ZnCdSiGeAs<sub>4</sub> (I-4), Ga<sub>Ge</sub>, 1 in every 5 substituted | r²SCAN | computed largest gap near E<sub>F</sub> 0.932 eV | computed HOMO-LUMO gap 0.000 eV
Ge4SSe3 (P21/m), neutral S-on-Se antisite (site 2 of 3), 32-atom cell | rVV10 | computed largest gap near E<sub>F</sub> 0.992 eV | computed HOMO-LUMO gap 0.992 eV; vs observed: GeS0.25Se0.75 (alloy, Pnma): band gap 1.27 eV (nanostructure, diffuse reflectance)
Nb<sub>2</sub>Li<sub>2</sub>Se<sub>3</sub>S (P3m1), Ti<sub>Nb</sub> (next to 3 S and 3 Se), 1 in every 8 substituted | GGA-PBEsol | computed largest gap near E<sub>F</sub> 0.488 eV | computed HOMO-LUMO gap 0.000 eV
Mn2VPO7 (Cm) | r²SCAN | computed largest gap near E<sub>F</sub> 0.835 eV | computed HOMO-LUMO gap 0.835 eV
LaSbO4 (C2/c), Bi substituting for La, 1 in 8 | DD-PBE0 | computed largest gap near E<sub>F</sub> 4.701 eV | computed HOMO-LUMO gap 4.701 eV
Al<sub>6</sub>GaPAs<sub>6</sub> (R3m), neutral V<sub>As</sub> (site 2 of 6), supercell size: 42 atoms | HSE (remark: doubtful) | computed largest gap near E<sub>F</sub> 0.922 eV | net spin magnetization integrated over the cell 1 μ_B
MgSeO4 (I-4) | r²SCANh | computed largest gap near E<sub>F</sub> 6.097 eV | computed HOMO-LUMO gap 6.097 eV
GaHg<sub>2</sub>CuSe<sub>4</sub> (I-42m), neutral V<sub>Cu</sub>, supercell size: 32 atoms | HSE | computed largest gap near E<sub>F</sub> 0.661 eV | computed HOMO-LUMO gap 0.000 eV
Al<sub>2</sub>Ga<sub>3</sub>In<sub>3</sub>N<sub>8</sub> (C222), B<sub>Al</sub>, with 25% boron | HSE | computed largest gap near E<sub>F</sub> 2.166 eV | computed HOMO-LUMO gap 2.166 eV
ZrSSe (P3m1) | HSE12s | computed largest gap near E<sub>F</sub> 0.925 eV | computed HOMO-LUMO gap 0.925 eV; vs observed: ZrSSe (alloy, P-3m1): band gap 1.32 eV (optical absorption)
PbB<sub>2</sub>Se<sub>4</sub> (I422), Bi<sub>Se</sub>, 1 in every 16 substituted | HSE | computed largest gap near E<sub>F</sub> 0.903 eV | computed HOMO-LUMO gap 0.655 eV | net spin magnetization integrated over the cell 1 μ_B | largest local magnetic moment (spin contribution) 0.174 μ_B
CsMgBr3 (P63/mmc), neutral Br self-interstitial, 30-atom cell | PBE0 | computed largest gap near E<sub>F</sub> 2.698 eV | computed HOMO-LUMO gap 2.502 eV | net spin magnetization integrated over the cell 1 μ_B | largest local magnetic moment (spin contribution) 0.344 μ_B
In<sub>7</sub>P<sub>4</sub>As<sub>3</sub> (R3m), Sn<sub>In</sub> (site 1 of 7), 1 in every 21 substituted | HSE | computed largest gap near E<sub>F</sub> 0.574 eV | computed HOMO-LUMO gap 0.000 eV
monoclinic ZrO2 (P21/c) | BLYP | computed largest gap near E<sub>F</sub> 3.672 eV | computed HOMO-LUMO gap 3.672 eV; vs observed: band gap 5.5 eV
AlGa<sub>5</sub>N<sub>4</sub>P<sub>2</sub> (P3) | DSH | computed largest gap near E<sub>F</sub> 1.585 eV | computed HOMO-LUMO gap 1.585 eV
GaIn<sub>7</sub>P<sub>6</sub>Sb<sub>2</sub> (Cm) | GGA-PBEsol | computed largest gap near E<sub>F</sub> 0.226 eV | computed HOMO-LUMO gap 0.226 eV
La<sub>2</sub>BaS<sub>4</sub> (I-42d), Sr<sub>Ba</sub>, 1 in every 4 substituted | r²SCAN | computed largest gap near E<sub>F</sub> 2.523 eV | computed HOMO-LUMO gap 2.523 eV
HgRbCsTe (F-43m) | DD-RSH-CAM | computed largest gap near E<sub>F</sub> 2.879 eV | computed HOMO-LUMO gap 2.879 eV
stannite Cu2HgSiTe4 (I-42m), Cl substituting for Te, 1 in 16 | PBEsol0 | computed largest gap near E<sub>F</sub> 1.066 eV | computed HOMO-LUMO gap 1.066 eV | net spin magnetization integrated over the cell 1 μ_B | largest local magnetic moment (spin contribution) 0.309 μ_B
TlAgI<sub>2</sub> (I4/mcm), neutral V<sub>Tl</sub>, supercell size: 32 atoms | vdW-DF-C09 | computed largest gap near E<sub>F</sub> 1.889 eV | computed HOMO-LUMO gap 0.000 eV
K<sub>2</sub>H<sub>2</sub>AlOF<sub>5</sub> (Cmcm) | GW (G0W0@r²SCAN) | computed largest gap near E<sub>F</sub> 10.23 eV | computed HOMO-LUMO gap 10.23 eV
InSiTe3 (P-31m), W substituting for In, 1 in 6 | HSE06+D3(BJ) | computed largest gap near E<sub>F</sub> 0.715 eV | computed HOMO-LUMO gap 0.715 eV | net spin magnetization integrated over the cell 3 μ_B | largest local magnetic moment (spin contribution) 2.117 μ_B
AlGaNP (Pmn2<sub>1</sub>), neutral Ga<sub>P</sub>, supercell size: 32 atoms | HSE | computed largest gap near E<sub>F</sub> 0.837 eV | computed HOMO-LUMO gap 0.837 eV
r-BN (R3m) | mTASK | computed largest gap near E<sub>F</sub> 6.144 eV | computed HOMO-LUMO gap 6.144 eV; vs observed: optical gap 5.95 eV (3-layer polytype, 8 K, micro-photoluminescence)